Cu3Pb3Se5Te (P3m1), on the lattice of Sn3Pb3Se5Te
functional: DFT (PBEsol)
electronic DOS in a window of about ±0.4 eV centered on the Fermi energy: 0.549 states/eV per atom

B2 AlIr (Pm-3m), under 8 GPa
functional: DFT (r2SCAN)
electronic DOS in a window of about ±0.2 eV centered on the Fermi energy: 0.228 states/eV per atom
average electron speed at the Fermi level: 4.948 10⁵ m/s

Ni-Cd compound NiCd6 (R-3m)
functional: DFT (r2SCAN)
electronic DOS in a window of about ±0.2 eV centered on the Fermi energy: 0.256 states/eV per atom

MgCu2WN4 (I-42m), -3% uniaxial strain along [100]
functional: PET-MAD-S 1.6 (machine-learned potential)
strain energy per atom: 2.793 meV atom⁻¹
σ (uniaxial, tension positive): -2.531 GPa

Ag-Cu-In compound Ag12CuIn3 (P4/mmm), -2.4% axial strain in the [110] direction
functional: DFT (PBEsol)
mean atomic volume: 17.0 A^3/atom

In3AsS3 (Cm), -1.5% (010) biaxial strain
functional: MACE-MPA-0 (machine-learned potential)
strain energy per atom: 2.419 meV atom⁻¹
average of the two in-plane principal stresses (tension taken as positive): -0.907 GPa

Cu2MnSn (Fm-3m), spins up-up-down-down
functional: DFT (LDA)
remark: doubtful
energy difference ΔE with respect to the FM-initialised solution: 56.77 meV per Mn atom

BiAs2ScSe2Te4 (Pm)
functional: hybrid DFT (HSE06)
calculated E_g (direct): 0.771 eV

In4SeS (Amm2), +1.5% biaxial strain in the (001) plane
functional: DFT (r2SCAN)
a: 6.119 Å
cell parameter along the b axis: 4.098 Å
length of lattice vector c: 12.60 Å
volumetric mass density: 5.993 g/cm³
avg. NN distance r_NN: 2.831 Å
shortest center-to-vertex distance in the In coordination polyhedron: 2.795 Å

ordered Hf0.75Zr0.25S2 (R-3m), +2.4% axial strain in the [1-100] direction
functional: rev-vdW-DF2
CBM effective mass: 0.45 m0

chromium diphosphide (P63/mmc)
functional: hybrid DFT (HSE06)
calculated E_g (direct): 0.817 eV
m_h* (harmonic average over directions): 0.555 m0

TaNbMn2Cr2 (Imm2)
functional: DFT (r2SCAN)
remark: doubtful
volumetric mass density: 9.838 g/cm³
avg. NN distance r_NN: 2.551 Å
a: 4.781 Å
cell parameter along the b axis: 4.991 Å
length of lattice vector c: 6.901 Å
mean distance d_avg of the 6 nearest atoms from the Mn site: 2.459 Å

Li-Au-Zn compound Li3AuZn (C2/c)
functional: PET-OMat-S (machine-learned potential)
lowest Γ-point phonon frequency excluding acoustic modes (imaginary reported as negative): 42.95 1/cm

B2 TiPt, under 16 GPa
functional: MS2
mean atomic volume: 14.6 A^3/atom
experiment: TiPt (Pm-3m) at ambient pressure: volume 16.26 Å³/atom (diffraction)

2H-tantalum disulphide (P63/mmc), -0.5% (0001) biaxial strain
functional: r2SCAN+D3(BJ)-ATM
mean atomic volume: 19.3 A^3/atom
experiment: unstrained TaS2 (P63/mmc): volume 19.18 Å³/atom (diffraction)

vacancy-ordered double perovskite Rb2SeBr6 (Fm-3m), -2.4% uniaxial strain along [111]
functional: TASK
calculated E_g (direct): 2.751 eV

AsFBr2 (Cm), at the lattice parameters of AsFCl2
functional: HSE06+D3(BJ)
remark: doubtful: it relaxed to a cell whose proportions differ from the given one's by over 8%
CBM effective mass: 0.82 m0

Mg2V2O7 (P-1), -0.5% uniaxial strain along [010]
functional: r2SCAN+rVV10
strain energy per atom: 0.101 meV atom⁻¹
σ (uniaxial, tension positive): -0.564 GPa

KFeP (potassium iron phosphide) (P4/nmm), under 1.5 GPa
functional: OFR2
mean atomic volume: 22.2 A^3/atom

Fe-Co-Ga compound Fe4CoGa5 (P4/mmm)
functional: LDA (VWN)
electronic DOS in a window of about ±0.2 eV centered on the Fermi energy: 1.004 states/eV per atom
spin polarization ratio near the Fermi energy: -64.92 %
largest single-site spin moment (m_max): 0.706 μ_B

Mn-Fe-Co-Ni compound MnFe2Co4Ni2 (P3m1)
functional: DFT (PBEsol)
remark: doubtful
mean atomic volume: 10.4 A^3/atom

Sr3ZrTi2O9 (strontium zirconium titanium oxide) (P-3m1)
functional: SevenNet-l3i5 (machine-learned potential)
mean atomic volume: 13.1 A^3/atom

BaCa3S4 (P4/mmm), on the lattice of BaSr3S4
functional: RS-DDH
calculated band gap E_g: 3.76 eV

Ni3AgSn2Sb (nickel silver tin antimonide) (Cm)
functional: DFT (PBEsol)
bulk modulus K: 116 GPa